Within DFT-PBE, cinnabar-type HgTe (remark: doubtful) is found to have an average volume per atom of 33.7 Å³/atom. Experiment gives HgTe (F-43m) a volume of 33.85 Å³/atom (diffraction). Within DFT-PBEsol, RuSrBaO4 (I4mm) ((001)-plane biaxial strain: +2%) is found to have an average volume per atom of 14.5 Å³/atom. Ni3Co2Fe (P2/m) ((001)-plane biaxial strain: +1%) was studied in DFT (LDA), where its average volume per atom equals 10.3 Å³/atom. TiSe (P63/mmc) (-1.2% biaxial strain in the (0001) plane) was studied in rev-vdW-DF2, where its average volume per atom equals 16.7 Å³/atom. In experiments on unstrained TiSe (P63/mmc), the volume is 17.06 Å³/atom (diffraction). Within DFT (LDA), SnMgO2 (P4mm) is found to have an average volume per atom of 16.8 Å³/atom. rhombohedral FeF3 (R-3c) was studied in RPBE (remark: not the ground state), where its average volume per atom equals 12.7 Å³/atom. Experimentally, it has a volume of 12.98 Å³/atom (diffraction). PdNiCo10Fe2Mn2 (I4/mmm) ((001)-plane biaxial strain: -1%) was studied in MACE-MPA-0 (machine-learned potential), where its average volume per atom equals 11.5 Å³/atom. BiCuH4 (Cmmm) (at p = 2 GPa) was studied in DFT (LDA), where its average volume per atom equals 10.2 Å³/atom.